DFT results

Task: estimate the r2SCAN result for Au4V (C2/m) (under biaxial strain of -0.8% in the (001) plane).
Answer: cell volume per atom 16.9 Å3/atom

As measured, unstrained SiO2 (C2/c) has a volume of 11.45 Å³/atom (diffraction).
Q: What does r2SCAN give for coesite (silicon dioxide) (under biaxial strain of +1% in the (100) plane)?
A: The cell volume per atom is 11.6 Å3/atom.

Q: What does PBEsol give for InNbO8P2 (C2/m) (under 9 GPa)?
A: The cell volume per atom is 12.1 Å3/atom.

Task: estimate the PBEsol result for Al2Au2C3 (R3m) (under 1.5 GPa).
Answer: cell volume per atom 13.0 Å3/atom

Task: estimate the HISS result for Al6Eu2MgZn (C222).
Answer: cell volume per atom 21.9 Å3/atom

Q: What does PBEsol give for FeCo2Ni9 (P4/mmm)?
A: The cell volume per atom is 10.4 Å3/atom.

Task: estimate the PBEsol result for Cr5FeMo4 (P4/mmm).
Answer: cell volume per atom 12.9 Å3/atom

Q: What does PET-MAD-S 1.6 (machine-learned potential) give for Na2Se5 (C2/m)?
A: The cell volume per atom is 25.2 Å3/atom.